Simulation summary

LaY3O4I4 (space group I4mm) by PBE+D3(BJ) → volume 23.9 Å³ per atom
Ni₂GaAs (space group Pmc2₁) by PET-OMat-S (machine-learned potential) → volume 13.8 Å³ per atom
gray As (space group R-3m) by AM05 → volume 22.0 Å³ per atom [experiment: volume 21.30 Å³/atom (4 K, diffraction)]
beta-TaNO (space group P2₁/c) by DFT (LDA) → volume 10.4 Å³ per atom [experiment: volume 10.66 Å³/atom (diffraction)]